Simulation summary

At the DFT (PBEsol) level, the Nb-Ni-Ga compound NbNi4Ga in P-1 shows a volume per atom of 12 Å³/atom. Measurements on Zr3N4 (I-43d) find a volume of 10.94 Å³/atom (diffraction). According to DFT (PBEsol), zirconium nitride (Zr3N4) in R-3m has a volume per atom of 12 Å³/atom. At the DFT (PBEsol) level, TiCs2F4Cl2 in C2/m (remark: doubtful) shows a volume per atom of 26 Å³/atom. At the DFT (r2SCAN) level, CdCaH2O2F2 in Pm shows a volume per atom of 12 Å³/atom.